{"formula": "YAlN2", "sg": "P-4m2", "xc": "PBE", "wavenumber of the lowest-lying optical phonon at the Brillouin zone centre (negative if imaginary) [cm⁻¹]": 235.4, "⟨ε∞⟩": 6.341, "orientationally averaged refractive index in the long-wavelength limit": 2.518, "optical birefringence (extraordinary minus ordinary)": 0.077}
{"formula": "B2 AuTi", "sg": "#221", "xc": "SCAN", "V/N [Å3/atom]": 17.0, "measured": "volume 17.23 Å³/atom (diffraction)"}
{"formula": "2H-GaCuO2", "xc": "PET-OMat-S (machine-learned potential)", "wavenumber of the lowest-lying optical phonon at the Brillouin zone centre (negative if imaginary) [cm⁻¹]": 47.19}
{"formula": "W5SnSi9", "sg": "Fmm2", "xc": "PET-OMat-S (machine-learned potential)", "remark": "without LO-TO splitting", "top zone-centre optical mode [cm⁻¹]": 407}
{"formula": "tetragonal Zr2SrBaO6", "sg": "#123", "case": "strained +4.5% in shear between [100] and [001]", "xc": "PET-OMAD-S (machine-learned potential)", "E(ε) − E(0) [meV/atom]": 6.588, "τ [GPa]": 3.277}
{"formula": "hexagonal SnCuTi", "sg": "#186", "case": "strained +1.5% in shear between [1-100] and [11-20]", "xc": "PBEsol", "density of states N(E) averaged over approximately EF ± 0.2 eV [states/eV per atom]": 0.517, "E(ε) − E(0) [meV/atom]": 0.686, "τ [GPa]": 0.888}
{"formula": "cuprite Cu2O", "case": "+3% uniaxial deformation along [111], cell otherwise fixed", "xc": "PBE0", "computed band gap Eg [eV]": 2.51, "measured": "unstrained Cu2O (Pn-3m): band gap 2.17 eV"}
{"formula": "Zr2SnHfTe8", "case": "isolated sheet", "xc": "PBE", "remark": "doubtful", "WF [eV]": 5.05}
{"formula": "orthorhombic ordered In0.25Ga0.75Sb", "sg": "#25", "case": "strained +1.8% in shear between [001] and [100]", "xc": "PBE+D3", "computed band gap Eg [eV]": 0.00, "measured": "unstrained In0.25Ga0.75Sb (alloy, F-43m): band gap 0.5 eV (polycrystal, 300 K, electrical and optical)"}
{"formula": "tetragonal MoTiN", "sg": "#119", "case": "[001] axis strained uniaxially by +2%", "xc": "LDA", "V/N [Å3/atom]": 11.6}
{"formula": "tetragonal FeTiBa2O6", "sg": "#123", "case": "lattice fixed to that of Sr2TiFeO6", "xc": "WC", "density of states N(E) averaged over approximately EF ± 0.2 eV [states/eV per atom]": 0.166, "near-EF spin polarization [%]": -47.76, "largest single-site spin moment (m_max) [Bohr magnetons]": 2.641}
{"formula": "MgZn4CdTe6", "sg": "C2", "xc": "PBEsol", "average electron effective mass [m0]": 0.09}
{"formula": "orthorhombic RuBaO3", "sg": "#65", "case": "lattice fixed to that of SrRuO3", "xc": "HSEsol", "computed band gap Eg [eV]": 0.00}
{"formula": "Ta3Mo", "sg": "P2/m", "xc": "r²SCAN", "density of states N(E) averaged over approximately EF ± 0.2 eV [states/eV per atom]": 0.998}
{"formula": "AsP", "case": "isolated sheet, biaxial strain ε∥ = -0.75%", "xc": "PBEsol", "EA [eV]": 4.01}
{"formula": "rhombohedral Al2Ga2InP5", "sg": "#160", "case": "under biaxial strain of +1.5% in the (11-20) plane", "xc": "GFN1-xTB (tight binding)", "E(ε) − E(0) [meV/atom]": 4.376, "⟨σ∥⟩ (tension positive) [GPa]": 2.034}
{"formula": "tetragonal TaZrBa2O6", "sg": "#123", "case": "+2% uniaxial deformation along [100], cell otherwise fixed", "xc": "RPBE", "computed band gap Eg [eV]": 0.00}
{"formula": "trigonal AlGaIn2N4", "sg": "#156", "xc": "GFN1-xTB (tight binding)", "V/N [Å3/atom]": 14.9}
{"formula": "Mn2As", "sg": "P4/nmm", "case": "no spin", "xc": "LDA", "remark": "doubtful: it includes the strain energy of another functional's geometry", "energy difference ΔE with respect to the ferromagnetically initialised state [meV per Mn atom]": 117.7}
{"formula": "sphalerite-type CdTe", "case": "+2% (111) biaxial strain, out-of-plane dimension fixed", "xc": "r²SCAN", "E(ε) − E(0) [meV/atom]": 7.171, "⟨σ∥⟩ (tension positive) [GPa]": 1.734}
{"formula": "monoclinic IrTaO4", "sg": "#14", "xc": "PBEsol", "remark": "doubtful: the gap is so narrow that the bands may be inverted", "average electron effective mass [m0]": 0.99}
{"formula": "hexagonal GaInBi2O6", "sg": "#187", "case": "at 6 gigapascals", "xc": "PBEsol", "hole conductivity effective mass (directional harmonic mean) [m0]": 1.293}
{"formula": "YSc2N3", "sg": "P-3m1", "case": "+1.6% uniaxial strain along [1-100]", "xc": "PET-OMAD-S+D3(BJ) (machine-learned potential)", "E(ε) − E(0) [meV/atom]": 3.287, "σ (uniaxial, tension positive) [GPa]": 5.492}
{"formula": "monoclinic GeSiCSn", "sg": "#8", "case": "under biaxial strain of +0.75% in the (100) plane", "xc": "PBE", "V/N [Å3/atom]": 19.6}